Q: What does PBE give for AlGaAsSb (space group Pm)?
A: The shear modulus (Hill average) is 31.77 GPa, the Young's modulus (Hill average) is 79.51 GPa, the highest zone-centre vibration of the computed cell is 344.8 cm⁻¹, the Poisson's ratio (Hill average) is 0.251, the Vickers hardness (empirical estimate) is 4.797 GPa and the longitudinal speed of sound in a polycrystal is 4.594 km/s.

Task: estimate the PBE result for a (100) slab of cobalt diphosphide (space group P21/c) (slab thickness = 10.1 Å).
Answer: surface energy 1.2 J/m2

Task: estimate the PBE result for a (001) slab of rock-salt zinc oxide (slab thickness = 10.8 Å).
Answer: mean distance to the nearest neighbour 2.154 Å, distance between the film's outermost nuclei 8.703 Å and shortest distance between two atoms 2.138 Å

Task: estimate the SevenNet-0 (machine-learned potential) result for a (010) slab of ScCu3In2O6 (space group C2/m) (slab thickness = 14.8 Å).
Answer: surface energy 0.7 J/m2

Task: estimate the LDA result for a two-dimensional structure of BiSbSeTe2 (space group R3m) (2 ML) (remark: doubtful).
Answer: ionization energy 5.2 eV

Q: What does PBE give for a neutral vacancy on the Ge sublattice (V_Ge) (next to 5 Ge, 4 Mo and 1 W) in WMo3Ge4Si4 (space group P4mm) (24-atom simulation cell)?
A: The density of states within about 0.4 eV of the Fermi level is 0.407 states/eV per atom.

Q: What does HSE06@PBE give for a (11-20) slab of HgZnS2 (space group P3m1) (slab thickness = 4.0 Å)?
A: The calculated band gap is 3.2 eV.

Q: What does PBEsol give for a (11-20) slab of In2Al3As4Sb (space group R3m) (slab thickness = 4.2 Å)?
A: The electron affinity is 3.7 eV.

Q: What does PBE give for a (001) slab of C11b Hf2Cu (slab thickness = 16.8 Å)?
A: The mean distance to the nearest neighbour is 2.822 Å, the distance between the film's outermost nuclei is 14.47 Å and the shortest distance between two atoms is 2.785 Å.

Q: What does PBE give for the (100) surface of GaIn2NAs2 (space group I-4m2) (6.0 Å film)?
A: The work function is 4.5 eV.

Q: What does AM05 give for a (100) slab of PtPdGe2 (space group Pmn21) (slab thickness = 3.7 Å) (remark: doubtful: it includes the strain energy of another functional's geometry)?
A: The surface energy is 1.1 J/m2.

Q: What does WC give for a two-dimensional structure of ZrTeSe (remark: doubtful: it includes the strain energy of another functional's geometry)?
A: The energy of mixing from ZrTe2 and ZrSe2 as such sheets is 5.445 meV/atom.

Q: What does PBE+D3(BJ) give for a neutral vacancy on the S sublattice (V_S) (site 2 of 3) in Hf2S3Se (space group P3m1) (24-atom simulation cell)?
A: The mean outward shift of the defect site's first shell of neighbours is 0.053 Å and the largest shift of a host atom is 0.053 Å.

Q: What does LDA give for WGeSi (space group I4mm)?
A: The density of states within about 0.4 eV of the Fermi level is 0.198 states/eV per atom.

Task: estimate the r²SCAN result for LuYO3 (space group Cm) (remark: doubtful).
Answer: hole mass (harmonic mean over directions) 1.970 m_e

Q: What does r²SCAN give for C15 TaV2 (space group Fd-3m)?
A: The lattice constant a is 7.108 Å.
In the lab, TaV2 (Fd-3m) shows a = 7.16 Å (diffraction).

Task: estimate the r²SCAN result for LiFe6Ge4 (space group R-3m) (remark: not the ground state).
Answer: net moment 1.2 μB/atom

Q: What does PBEsol give for Sn2ZrTiO6 (space group R3m)?
A: The mean electronic relative permittivity is 6.909, the long-wavelength refractive index (mean over directions) is 2.629 and the birefringence (extraordinary less ordinary index) is -0.177.

Q: What does r²SCAN give for Ag2Cr3S6Te (space group P-62m) (remark: doubtful: it includes the strain energy of another functional's geometry)?
A: The energy of formation is -0.4 eV/atom.

Q: What does PBEsol give for PtPdAuIn (space group Pmm2)?
A: The density of states within about 0.2 eV of the Fermi level is 0.291 states/eV per atom and the mean Fermi velocity is 8.256 10⁵ m/s.

Task: estimate the PBE result for a (001) slab of CoCu2 (space group I4/mmm) (slab thickness = 5.6 Å).
Answer: density of states within about 0.2 eV of the Fermi level 0.894 states/eV per atom, spin polarisation near the Fermi level -60.09 % and largest spin moment on one atom 1.656 μB

Task: estimate the PBE result for In6P4AsSb (space group Cm).
Answer: energy of formation -0.2 eV/atom

Q: What does r²SCAN+D3(BJ) give for a two-dimensional structure of ZrSnS4 (space group P2/m) (2 ML)?
A: The calculated band gap is 0.6 eV.

Q: What does rev-vdW-DF2 give for a two-dimensional structure of tungsten trisulfide (space group P4/ncc) (2 ML)?
A: The ionization energy is 5.9 eV.

Task: estimate the vdW-DF-cx result for C incorporated on the N sublattice (C_N) in Hf2N2S (space group P-3m1) (with 16.7% carbon) (remark: doubtful).
Answer: net spin moment of the cell 0.101 μB and largest spin moment on one atom 0.046 μB

Q: What does PBE give for a (110) slab of chalcopyrite silver gallium sulfide (space group I-42d) (slab thickness = 6.0 Å)?
A: The electron affinity is 4.2 eV.

Q: What does PBE give for Rh4SbAs (space group R-3m) (remark: doubtful: it includes the strain energy of another functional's geometry)?
A: The energy of formation is -0.4 eV/atom.

Q: What does LDA give for TaWTi2N4 (space group P3m1)?
A: The density of states within about 0.4 eV of the Fermi level is 0.404 states/eV per atom.

Task: estimate the RPBE+D3 result for a (10-10) slab of 4H-silicon carbide (space group P63mc) (8.0 Å slab, dangling bonds saturated with H).
Answer: ionization energy 5.0 eV

Q: What does PBEsol give for L12 AgAu3 (space group Pm-3m)?
A: The density is 17.21 g/cm³, the mean distance to the nearest neighbour is 2.878 Å, the lattice constant a is 4.070 Å, the mean distance from Ag to its 12 nearest neighbours is 2.878 Å and the mean distance from Au to its 12 nearest neighbours is 2.878 Å.

Task: estimate the LDA result for ScYO3 (space group Cm) (remark: doubtful).
Answer: hole mass (harmonic mean over directions) 1.332 m_e

Q: What does PBEsol give for As incorporated on the Sn sublattice (As_Sn) (next to 2 Ge and 2 Sn) in Sn2GeSi (space group Pmm2) (with 12.5% arsenic)?
A: The density of states within about 0.4 eV of the Fermi level is 0.181 states/eV per atom.